{"compound": "AcNiSn", "space_group": "#109", "method": "DFT (r2SCAN)", "formation energy [eV per atom]": -0.58}
{"compound": "RhAu3Sn4", "space_group": "#164", "method": "r²SCAN+rVV10, for the best-conducting or the mean polarisation", "energy of the lowest plasmon for the best-conducting or the mean polarisation [eV]": 12.92}
{"compound": "hexagonal La2O2S", "space_group": "#164", "method": "DFT (r2SCAN)", "remark": "without LO-TO splitting", "highest zone-center phonon frequency [cm⁻¹]": 408}
{"compound": "MgPt4Al4", "space_group": "P4/m", "method": "DFT (PBE)", "net magnetic moment [μB per atom]": 0.00}
{"compound": "SnP2S6", "space_group": "Pnn2", "method": "r²SCAN+rVV10", "density [g/cm³]": 3.13, "cohesive energy [eV/atom]": 3.55}
{"compound": "LiSn", "space_group": "I41/amd", "method": "r²SCAN+rVV10", "computed band gap [eV]": 0.00, "experimental value": "LiSn (phase not stated): band gap 0 eV (metallic, no gap)"}
{"compound": "Ir2S3", "space_group": "R-3c", "system": "temperature: 300", "method": "DFT (r2SCAN)", "share of the heat-carrying phonons' scattering that is by four-phonon collisions at 300 K by the Boltzmann equation in r2SCAN [%]": 3, "free path beyond which half of the heat is carried at 300 K by the Boltzmann equation in r2SCAN [nm]": 138.4}
{"compound": "CsAuF3", "space_group": "#139", "method": "DD-r²SCANH with spin-orbit coupling", "excess of the least direct gap over the band gap by DD-r2SCANH [eV]": 0.02}
{"compound": "PbSnS2", "space_group": "#26", "method": "vdW-DF-cx", "net magnetic moment [μB per atom]": 0.00}
{"compound": "Rb3H2(OH)", "space_group": "Cmc21", "method": "r²SCAN+rVV10", "net magnetic moment [μB per atom]": 0.00}
{"compound": "LuRu", "space_group": "Pm-3m", "method": "DFT (r2SCAN)", "volume [Å³ per atom]": 18.2, "experimental value": "volume 18.45 Å³/atom (diffraction)"}
{"compound": "K2BeZnAs2", "space_group": "#59", "method": "r²SCAN+rVV10", "remark": "without LO-TO splitting", "highest zone-center phonon frequency [cm⁻¹]": 548}
{"compound": "Sc2BeB2C", "space_group": "#187", "method": "DFT (PBEsol)", "phonon-limited resistivity at 300 K along the best direction [μΩ cm]": 10.02, "ratio of the highest to the lowest resistivity by direction": 1.16, "phonon-limited resistivity at 77 K by Ziman's formula [μΩ cm]": 0.32, "rise of the phonon-limited resistivity with temperature at 300 K [% per K]": 0.53, "Drude lifetime of the electrons at 300 K [fs]": 18.6, "plasma energy in PBEsol [eV]": 5.01}
{"compound": "RbOCN", "space_group": "P4/nmm", "method": "DFT (r2SCAN)", "formation energy [eV per atom]": -1.07}
{"compound": "claudetite II (As2O3)", "method": "HSE06+D3", "computed band gap [eV]": 4.48, "experimental value": "band gap 4.0 eV (monoclinic)"}
{"compound": "Zr4RuOs3", "space_group": "#139", "method": "DFT (r2SCAN)", "density [g/cm³]": 12.31, "energy above competing phases [meV/atom]": 1, "cohesive energy [eV/atom]": 7.33, "states at Fermi level [per eV per atom]": 0.20}
{"compound": "IrIn3", "space_group": "#136", "method": "DFT (r2SCAN)", "net magnetic moment [μB per atom]": 0.00}
{"compound": "Pt2HgZn", "space_group": "#47", "method": "DFT (r2SCAN)", "density [g/cm³]": 17.03, "energy above competing phases [meV/atom]": 92, "cohesive energy [eV/atom]": 3.61, "states at Fermi level [per eV per atom]": 0.21}
{"compound": "KAgBr2", "space_group": "#166", "method": "DFT (r2SCAN)", "volume [Å³ per atom]": 29.3}
{"compound": "LuOAt", "space_group": "C2/m", "method": "r²SCAN+D4", "formation energy [eV per atom]": -2.81}
{"compound": "Cs2B4O7", "space_group": "#43", "system": "gap: G0W0", "method": "the Bethe-Salpeter equation (on r²SCAN's bands)", "binding energy of the lowest singlet exciton by the Bethe-Salpeter equation [eV]": 0.991, "height of the first bright exciton above the lowest singlet [meV]": 0.000, "separation of the lowest singlet from the first that isn't dark [meV]": 0.000, "total oscillator strength of the first bright exciton [per nm³]": 0.18, "best-polarised oscillator strength of the first bright exciton [per nm³]": 0.6, "height of the lowest singlet exciton above the lowest triplet [meV]": 64.9}
{"compound": "PbTe", "space_group": "#194", "method": "r²SCAN+rVV10", "density [g/cm³]": 8.07, "energy above competing phases [meV/atom]": 21, "cohesive energy [eV/atom]": 3.27, "experimental value": "PbTe (Fm-3m): cohesive energy 465 kJ/mol, or 2.41 eV per atom (heats of formation); PbTe (altaite, Fm-3m): density 8.16 g/cm³ (293 K)"}
{"compound": "Tl2Ni3IrTe6", "space_group": "#164", "method": "r²SCAN+rVV10", "computed band gap [eV]": 0.00}
{"compound": "HgPdF4", "space_group": "#140", "system": "temperature: 300", "method": "Boltzmann equation in PET-MAD, on a structure that the potential relaxed and DFT didn't", "mean lattice thermal conductivity at 300 K by the Boltzmann equation in a learned potential [W/(m K)]": 2.01, "lattice thermal conductivity in its best direction at 300 K by the Boltzmann equation in a learned potential [W/(m K)]": 2.23, "lattice thermal conductivity in its worst direction at 300 K by the Boltzmann equation in a learned potential [W/(m K)]": 1.90, "ratio of the best direction's lattice thermal conductivity to the worst's at 300 K by the Boltzmann equation in a learned potential": 1.17, "mean lattice thermal conductivity with one isotope of each element at 300 K by the Boltzmann equation in a learned potential [W/(m K)]": 2.01, "mean width of the phonons, as a share of their frequency, at 300 K by the Boltzmann equation in a learned potential [%]": 5.8}